Task: estimate the rev-vdW-DF2 result for 2H-TaSe2 (ε_[1-100] = -1.2%, uniaxial).
Answer: calculated band gap Eg 0.00 eV
Experimentally, unstrained TaSe2 (P63/mmc) has a band gap of 0 eV (a metal, no gap).